DFT results

Task: estimate the DFT (PBEsol) result for TaCoCuAl (#99).
Answer: lowest zone-center optical phonon frequency (negative if imaginary) 136.3 1/cm

Task: estimate the r2SCAN meta-GGA result for LaAuAsH (P3m1).
Answer: CBM effective mass 0.64 m_0

Task: estimate the HSE06 hybrid DFT result for Hf3Co2Ga4 (P-6).
Answer: density of states within about 0.4 eV of the Fermi energy 0.338 states/eV per atom, polycrystalline shear modulus in the Voigt-Reuss-Hill approximation 74.94 GPa, E_Hill 192.9 GPa, elastic constant C11 242.2 GPa, elastic constant C12 85.62 GPa and elastic constant C13 127.6 GPa

Task: estimate the optPBE-vdW result for MgHg2S3 (Cmc21).
Answer: CBM effective mass 0.11 m_0

Q: What does DFT (PBEsol) give for the Cs3PtO4(100) surface (#139) (t_film = 16.8 Å)?
A: The surface energy γ is 0.41 J/m².

Task: estimate the HSE12 result for Mo incorporated on the Ta sublattice (Mo_Ta) (site 1 of 2) in TiTaC (#160) (sublattice concentration 1/8).
Answer: density of states within about 0.4 eV of the Fermi energy 0.422 states/eV per atom

Q: What does HSE12 give for S substituting for Te in Pt2AuTe3 (P-3m1) (1 in 18)?
A: The density of states within about 0.4 eV of the Fermi energy is 0.248 states/eV per atom.

Task: estimate the HSE06 hybrid DFT result for the ScNbRuRh(110) surface (#216) (t_film = 6.7 Å) (remark: doubtful: it includes the strain energy of another functional's geometry).
Answer: surface energy γ 1.88 J/m²

Task: estimate the MACE-MPA-0 (machine-learned potential) result for AuAg4Sn (Amm2).
Answer: average volume per atom 19.2 Å3/atom

Task: estimate the DFT (PBEsol) result for Bi incorporated on the Sb sublattice (Bi_Sb) (next to 4 Ga) in GaAlAsSb (#156) (sublattice concentration 1/9).
Answer: computed electronic gap between occupied and empty levels 0.000 eV

Q: What does DFT-LDA give for Zr3Co2Ag (#123)?
A: The computed Eg is 0.00 eV.

In experiments on ZrS2 (P-3m1), the band gap is 1.68 eV (n-type).
Task: estimate the N12 result for a sheet of ZrS2 (#166) (thickness of 2 layers).
Answer: computed Eg 1.17 eV

In the lab, WP (B31, Pnma) shows a band gap of 0 eV (a metal, no gap).
Q: What does HSE06 hybrid DFT give for WP (P-6m2)?
A: The computed Eg is 0.00 eV.

Task: estimate the SCAN+rVV10 result for the (100) surface of FrNa2AsS4 (I-42m) (3.6 Å film) (remark: doubtful: it includes the strain energy of another functional's geometry).
Answer: surface energy γ 0.35 J/m²

Q: What does DFT (PBEsol) give for chalcopyrite LiGaSe2?
A: The formation energy is -0.88 eV per atom.

Task: estimate the DFT (PBEsol) result for Sn incorporated on the Mg sublattice (Sn_Mg) (site 1 of 2) in Mg3WPt12 (#123) (sublattice concentration 1/6).
Answer: density of states within about 0.4 eV of the Fermi energy 0.624 states/eV per atom

Q: What does HSE06 hybrid DFT give for a (100) film of TlCu3Se2 (ca. 14 Å thick, outermost selenium exchanged for sulfur)?
A: The computed minimum direct band gap is 1.067 eV.

Task: estimate the TASK result for Cs incorporated on the Rb sublattice (Cs_Rb) in perovskite RbUO3 (sublattice concentration 1/8).
Answer: net spin magnetic moment per cell 7.999 μ_B and largest on-site spin moment 1.154 μ_B

Task: estimate the OFR2 result for Rh8CoNi (#10).
Answer: net magnetic moment μ 0.29 Bohr magnetons per atom

Q: What does PET-OMat-S (machine-learned potential) give for Na incorporated on the Zr sublattice (Na_Zr) in YZr2Zn9 (#12) (sublattice concentration 1/6)?
A: The ΔE_sub is 1.29 eV.

Task: estimate the TPSSh result for Sc incorporated on the W sublattice (Sc_W) in WMoS2Se2 (#31) (sublattice concentration 1/4) (remark: doubtful: the moment doesn't fit the electron count, so bands are partly filled on this k-mesh).
Answer: computed electronic gap between occupied and empty levels 0.000 eV, net spin magnetic moment per cell 2 μ_B and largest on-site spin moment 0.402 μ_B

Task: estimate the optPBE-vdW result for Pd2Ga2Al (#164).
Answer: average volume per atom 16.7 Å3/atom

Measurements on BaPbO3 (Imma) find a = 6.007, b = 8.476, c = 6.063 Å (diffraction, on the paper's own axes).
Task: estimate the r2SCAN meta-GGA result for orthorhombic BaPbO3.
Answer: unit-cell parameter a 6.046 Å, b-axis lattice constant 8.537 Å and lattice parameter c 6.118 Å

Task: estimate the r2SCAN meta-GGA result for the CaLa4Y(110) surface (#123) (t_film = 10.4 Å).
Answer: density of states within about 0.2 eV of the Fermi energy 1.575 states/eV per atom

Task: estimate the r2SCAN+rVV10 result for a sheet of CoTe (P4/nmm) (2 layers).
Answer: cleaving energy 0.57 J/m²

Task: estimate the HSE06 hybrid DFT result for the Fe2ZnAl(100) surface (#119) (t_film = 7.2 Å) (remark: doubtful: it includes the strain energy of another functional's geometry).
Answer: surface energy γ 1.64 J/m²

Task: estimate the PET-OMat-S (machine-learned potential) result for the GaAlBi2(110) surface (#122) (t_film = 4.5 Å).
Answer: surface energy γ 0.30 J/m²

Task: estimate the r2SCAN+SOC result for HoPO4 (I41/amd).
Answer: largest on-site spin moment 3.826 μ_B and max. abs. orbital moment on a single atom 2.802 μ_B

Task: estimate the r2SCAN meta-GGA result for a neutral In-site vacancy (V_In) in RbTl2InBr4 (#10) (32-atom cell, μi = μi(pure element)) (remark: doubtful: it includes the strain energy of another functional's geometry).
Answer: formation energy E_f 0.87 eV

Task: estimate the DFT (PBEsol) result for the Rb2TeBr4I2(101) surface (#87) (t_film = 19.1 Å).
Answer: surface energy γ 0.05 J/m²

Q: What does DFT-LDA give for the InGa3Al2N6(100) surface (#5) (t_film = 14.4 Å)?
A: The ionization potential is 5.97 eV.

Q: What does DFT (PBEsol) give for SrMgAu (#62)?
A: The formation energy is -0.60 eV per atom.